Computed values

[LDA] rhombohedral graphite (carbon) (R-3m, No. 166), +1% biaxial strain in the (0001) plane: volume per atom = 9 Å^3/atom; vs expt.: unstrained C (R-3m): volume = 8.74 Å³/atom (diffraction)
[GGA-PBE] β-silicon nitride, at 2 GPa: volume per atom = 11 Å^3/atom; vs expt.: Si3N4 (P63/m) at ambient pressure: volume = 10.42 Å³/atom (diffraction)